When Ni1 O6 Si1 W1 [P1] is calculated with r2SCAN+U, the largest atomic moment is 1.70 μB, the magnetisation is 0.00 T and the lead of parallel spins over the best other order is -6 meV per magnetic atom.

When Co3 La2 Ru1 [C2/m] is calculated with r2SCAN meta-GGA, the net magnetic moment is 0.00 μB/atom.

When the (221) surface of LuRu [Pm-3m] is calculated with r2SCAN meta-GGA, the work function is 3.78 eV.

When Li2O [P-3] is calculated with r2SCAN meta-GGA, the formation energy is -1.86 eV/atom. In experiments on Li2O (cubic, Fm-3m), the formation enthalpy is -597.9 kJ/mol (298.15 K).

When B1 Be1 N4 P1 Zn1 [I-4] is calculated with r2SCAN meta-GGA, the shear modulus is 184 GPa and the Young's modulus is 445 GPa.

We ran r2SCAN meta-GGA on C5 Ta1 W4 [Amm2] and found that its shear modulus is 258 GPa and its Young's modulus is 631 GPa.

We ran DFT (PBEsol) on N1 Ru1 Sr1 [P42/mmc] and found that its density is 6.34 g/cm³, its energy above competing phases is 135 meV/atom and its states at Fermi level is 0.62 per eV per atom.

We ran r2SCAN meta-GGA on BaAg4O3 [Pbcn] and found that its density is 7.16 g/cm³, its energy above competing phases is 7 meV/atom and its cohesive energy is 3.63 eV/atom.

We ran r2SCAN meta-GGA on Mo7Si3 [P2/m] and found that its volume is 14.7 Å³/atom.

We ran r2SCAN meta-GGA on B1 Ni3 Sc1 [Pm-3m] and found that its bulk modulus is 179 GPa.

We ran DFT (PBEsol) on the (121) Cr1 N2 Na2 surface [Ibam] and found that its surface energy is 0.67 J/m2.

We ran r2SCAN+U on Fe7 O12 Zn2 [C2/m] and found that its shear modulus is 70 GPa and its Young's modulus is 187 GPa.

We ran r2SCAN+rVV10 on Co1 Cr2 Cu1 Te6 [P-4m2] (remark: the magnetic order is undecided) and found that its largest atomic moment is 3.05 μB, its magnetisation is 0.26 T, its size of the spin polarisation at Fermi level is 14 % and its lead of parallel spins over the best other order is 0.0 meV per magnetic atom.

When Li2Co [R-3m] is calculated with PBEsol+DMFT at 600 K with a fixed double counting, paramagnetic, the paramagnet's gap by DMFT is 0.0 eV, the mass enhancement by DMFT is 2.51, the electronic heat capacity coefficient γ by DMFT, per formula unit is 25.8 mJ/(mol K²), the largest instantaneous local moment along one axis by DMFT is 1.58 μB and the paramagnet's largest lasting local moment along one axis by DMFT is 0.85 μB.

When Al1 Hf2 Ir2 Li1 Mg1 Sn1 [R3m] is calculated with r2SCAN meta-GGA, the volume is 16.4 Å³/atom.

When InGe3N3 [P21/m] is calculated with r2SCAN meta-GGA, the volume is 15.4 Å³/atom.

When copper aluminate (CuAl2O4) [P42/mcm] is calculated with r2SCAN+U+rVV10, the largest atomic moment is 0.70 μB, the magnetisation is 0.00 T and the lead of parallel spins over the best other order is -11 meV per magnetic atom.

When K5Ti2F13 [Cm] is calculated with r2SCAN meta-GGA, the density is 2.62 g/cm³, the energy above competing phases is 40 meV/atom and the cohesive energy is 4.69 eV/atom.

When Be1 Mn3 Nb2 [R-3m] is calculated with DFT (PBEsol), the density is 8.09 g/cm³, the energy above competing phases is 10 meV/atom and the states at Fermi level is 1.10 per eV per atom.

We ran r2SCAN+rVV10 on Nb2 O5 Zr1 [P-1] and found that its density is 5.87 g/cm³, its energy above competing phases is 44 meV/atom and its cohesive energy is 7.24 eV/atom.

We ran AFQMC on the volume (with the RPA's size correction) on strontium dicarbide-II and found that its volume by AFQMC is 19.11 Å³ per atom, its correction by AFQMC to the volume is -0.8 % and its bulk modulus by AFQMC is 50 GPa. In experiments on it, the volume is 19.25 Å³/atom (diffraction).

We ran r2SCAN meta-GGA on Ge1 Ti1 [Pnma] and found that its net magnetic moment is 0.00 μB/atom.

When Hf1 O3 Ra1 [Pm-3m] is calculated with HSE06 hybrid DFT, the computed least direct gap is 5.25 eV and the computed band gap with spin-orbit coupling is 5.01 eV.

When the (101) surface of CdZn2TeSe2 [Cc] is calculated with r2SCAN+rVV10, the surface energy is 0.45 J/m2.